Simulation summary

In2NP [P3m1] was studied in PBE+D3 (remark: doubtful: it includes the strain energy of another functional's geometry), where its energy of formation equals 0.04 eV/atom. Within PBE, Mg6SbP2As [C2/m] (remark: doubtful: it includes the strain energy of another functional's geometry) is found to have an energy of formation of -0.38 eV/atom. Ti2MoAl [Fm-3m] was studied in PBE (remark: doubtful: it includes the strain energy of another functional's geometry), where its energy of formation equals -0.30 eV/atom. Within r2SCAN+D3(BJ), HfSnS2Se2 [P2/m] is found to have an energy of formation of -1.08 eV/atom. A sheet of CuSnO2 [P4mm] (1 layer) was studied in r2SCAN+D3(BJ), where its energy of formation equals -0.86 eV/atom. W6CoIr [Pm-3] was studied in PET-OMat-S (machine-learned potential), where its energy of formation equals 0.08 eV/atom. Within LDA, ReAg2Cl6 [R-3] (remark: doubtful: it includes the strain energy of another functional's geometry) is found to have an energy of formation of -0.64 eV/atom. ZrTi2N3 [P2/m] was studied in PBEsol, where its energy of formation equals -1.90 eV/atom. Sc2MgS4 [Fd-3m] was studied in PET-OMAD-S (machine-learned potential), where its energy of formation equals -1.84 eV/atom. Within PBEsol, Sr4MgZnN4 [Cmmm] (remark: doubtful: it relaxed to a cell whose proportions differ from the given one's by over 8%) is found to have an energy of formation of -0.62 eV/atom. Within r2SCAN, Na2BiSbO6 [R3] is found to have an energy of formation of -1.58 eV/atom. Within PBEsol, TiZr2NbO8 [Pmmm] (remark: doubtful) is found to have an energy of formation of -3.12 eV/atom. Ga2Al3NP4 [Cm] was studied in PBEsol, where its energy of formation equals -0.54 eV/atom. Within PBEsol, InCu3O2 [P2] (remark: doubtful) is found to have an energy of formation of -0.43 eV/atom. Within PBE, YTaGa6 [I4mm] is found to have an energy of formation of -0.30 eV/atom. Within LDA, TaRuO4 [Cmmm] is found to have an energy of formation of -2.25 eV/atom. NbWMo2S8 [Cm] was studied in PBE+D3(BJ), where its energy of formation equals -1.05 eV/atom. WMoSe4 [Pmmn] was studied in PBE+D3(BJ), where its energy of formation equals -0.62 eV/atom. SnSSe [P1] was studied in revPBE (remark: doubtful: it includes the strain energy of another functional's geometry), where its energy of formation equals -0.24 eV/atom. Ba2MgInSiGe [Cm] was studied in PET-MAD-S 1.6 (machine-learned potential), where its energy of formation equals -0.53 eV/atom. PtNi2Cu2Al5 [P3m1] was studied in LDA, where its energy of formation equals -0.52 eV/atom. Within LDA, YGaAlN3 [P21] (remark: doubtful: it includes the strain energy of another functional's geometry) is found to have an energy of formation of -1.37 eV/atom. Within MACE-MPA-0 (machine-learned potential), Ti3NbCN3 [R3m] is found to have an energy of formation of -1.42 eV/atom. As measured, HgSe (F-43m) has a formation enthalpy of -0.24 eV/atom (298 K, thermochemical tables). Within r2SCAN, zinc-blende HgSe (remark: doubtful) is found to have an energy of formation of -0.24 eV/atom.